Computed values

## ordered CdS₀.₇₅Se₀.₂₅ in I4/mmm, uniaxial strain ∥ [100]: -2%
HISS results
theoretical lowest direct bandgap: 2.253 eV
elastic strain energy: 2.837 meV atom⁻¹
longitudinal stress in uniaxial tension (+) or compression (−): -2.253 GPa

## Al1 In1 P1 Sb1 in Pmm2
r2SCAN+D4 results
theoretical lowest direct bandgap: 0.654 eV

## Ba1 Ca1 Se4 Sr2 in P2/m, uniaxial strain ∥ [100]: -1%
mBEEF results
theoretical lowest direct bandgap: 2.870 eV

## Ag1 Al1 Hg2 Te4 in I4̄2m, 1.5 GPa
HSEsol results
theoretical lowest direct bandgap: 1.058 eV

## Hg1 Mg4 Te6 Zn1 in P3m1
TASK results
theoretical lowest direct bandgap: 1.540 eV

## ordered InAs₀.₄Sb₀.₆ in R3m
r2SCAN0 results
theoretical lowest direct bandgap: 0.602 eV
observed: InAs0.4Sb0.6 (alloy, F-43m): optical gap 0.1 eV (298 K, approximate composition of gap minimum; may be raised by Moss-Burstein shift, optical absorption)

## Pb4 Se2 Sn1 Te3 in R3m
r2SCAN0 results
theoretical lowest direct bandgap: 1.257 eV

## Cl6 Na2 Pb1 Sn1 in R3
HISS results
theoretical lowest direct bandgap: 4.654 eV

## Cu1 O1 Te1 Y1 in P4/nmm, 5 GPa
HSE06 hybrid DFT results
theoretical lowest direct bandgap: 2.805 eV

## SiSe2 in Ibam, at 2 GPa
HSE06+D3 results
theoretical lowest direct bandgap: 2.895 eV

## BaAs in P-6m2
B3LYP results
theoretical lowest direct bandgap: 2.050 eV

## Ba1 F1 Sc1 Si1 in P4/nmm
HISS results
theoretical lowest direct bandgap: 1.577 eV

## cristobalite-type BPO₄ in I4̄, 8 GPa
HSE06 hybrid DFT results
theoretical lowest direct bandgap: 10.52 eV

## Li3 Sb1 in Pm3̄n
sX-LDA results
theoretical lowest direct bandgap: 0.643 eV
observed: Li3 Sb1 (Fm-3m): smallest direct gap 3.1 eV (film, optical)

## Ir1 Sb1 Se1 in P2₁3, fixed IrSbS cell
HSE06 hybrid DFT results
theoretical lowest direct bandgap: 2.156 eV

## Cu2O in Pn-3m
RS-DDH results
theoretical lowest direct bandgap: 1.583 eV
observed: band gap 2.1 eV (direct)